compound, symmetry, method, formation energy [eV per atom], lab value
orthorhombic Pb3Hg3Ho2, "Pmmm, no. 47", r2SCAN meta-GGA, -0.39, -
Mn2Fe3Ga3, Cmmm, r2SCAN meta-GGA, -0.14, -
orthorhombic Ga2Rh2Sr, "Fddd, no. 70", DFT (PBEsol), -0.67, -
monoclinic IrCo2, "Cm, no. 8", r2SCAN meta-GGA, 0.02, -
orthorhombic CuRh48W15, "Fmm2, no. 42", r2SCAN meta-GGA, -0.26, -
rhombohedral ordered Ga0.25Al1.75O3, "R-3, no. 148", HSE06 hybrid DFT, -3.00, -
tetragonal Hg2Ag, "I4/mcm, no. 140", r²SCAN+rVV10, 0.03, -
monoclinic In7PdAs8S32, "C2, no. 5", r²SCAN+rVV10, -0.26, -
La3Mg4Sn4, Immm, DFT (PBEsol), -0.57, -
BaThN2, P63/mmc, r2SCAN meta-GGA, -1.43, -
cubic erbium bismuthide, "Fm-3m, no. 225", r²SCAN+rVV10, -1.07, "formation enthalpy = -180 kJ/mol (powder, 300 K, direct isoperibolic reaction calorimetry)"
monoclinic BaBS3, "P21/c, no. 14", r2SCAN meta-GGA, -1.29, -
Ca7AlIr16O48, Cm, r2SCAN meta-GGA, -1.37, -
KCuTe, P63/mmc, HSE06 hybrid DFT, -0.76, -
Zn2SnGeAs4, I-4, HSE06 hybrid DFT, -0.23, -
cubic ordered Hg0.75Cd0.25Te, "P-43m, no. 215", HSEsol, -0.33, -